MnFe2Al (R-3m)
functional: DFT (LDA)
remark: doubtful
net magnetization: 0.00 μB/atom
experiment: MnFe2Al (Fm-3m): saturation moment per atom 0.33 μB (spontaneous magnetisation)

CoAg2Al (R-3m)
functional: DFT-PBEsol
net magnetization: 0.43 μB/atom